[optB88-vdW] AuIn2 (Fm-3m): bulk modulus = 53 GPa
[PBE] trigonal CoAgCu (P3m1) (remark: doubtful: it includes the strain energy of another functional's geometry): formation energy = 0.3 eV/atom
[PBE] orthorhombic BaSrNi4 (Pnma): magnetic moment = 0.0 μB/atom
[PBEsol] In4N3P (P3m1): density of states within about 0.2 eV of the Fermi level = 0.101 states/eV per atom
[PBE+D3(BJ)] Ag2FBr (Amm2), at 8 GPa: calculated band gap = 0.0 eV
[CHGNet 0.3.0 (machine-learned potential)] Sn (Pm-3m): volume = 31 Å³/atom [measured: Sn (I41/amd): volume = 27.05 Å³/atom (diffraction)]
[PBEsol] orthorhombic Ba2SnTiO6 (Amm2): lattice constant a = 8.055 Å, lattice constant b = 5.774 Å, lattice constant c = 5.795 Å, density = 6.621 g/cm³, mean distance to the nearest neighbour = 2.125 Å
[PBEsol] hcp Li (P6_3/mmc) (remark: without LO-TO splitting): highest zone-center phonon = 319 cm-1
[PBE] rhombohedral MnAl3O6 (R3): density of states within about 0.2 eV of the Fermi level = 0.441 states/eV per atom, spin polarisation near the Fermi level = 100 %, largest spin moment on one atom = 3.656 μB
[PBE] MoW3S2Se6, sheet, +2% biaxial strain in its plane: electron effective mass = 0.36 m_e
[PBEsol] cubic Co3O4 (Fd-3m), ε_biax = -1.5% in the (111) plane (remark: not the ground state; doubtful): energy relative to the unstrained cell = 4.816 meV/atom
[PBE] cubic SrTiO3, (001) in-plane biaxial strain of -4.5%, no out-of-plane cell relaxation: mean distance to the nearest neighbour = 2.056 Å, shortest distance from Ti to its first shell of neighbours = 1.882 Å, longest distance from Ti to its first shell of neighbours = 1.971 Å
[r2SCAN+D3(BJ)] orthorhombic Sn5ZnO6 (Pmm2): volume = 17 Å³/atom
[PBEsol] monoclinic ZnTeO4 (P2/c): electron effective mass = 0.19 m_e
[EAM (force field)] hexagonal Mg2Ni, ε_biax = +0.75% in the (10-10) plane: volume = 19 Å³/atom [measured: unstrained Mg2Ni (P6222): volume = 17.25 Å³/atom (diffraction)]
[PBEsol+D3(BJ)] cubic CsSnBr3 (Pm-3m) (remark: doubtful: differences from other cells or methods may come from unequal k-meshes, smearings or other settings): shear modulus (Hill average) = 9.60 GPa, Young's modulus (Hill average) = 25.30 GPa, elastic constant C11 = 56.27 GPa, elastic constant C12 = 6.53 GPa, elastic constant C44 = 4.43 GPa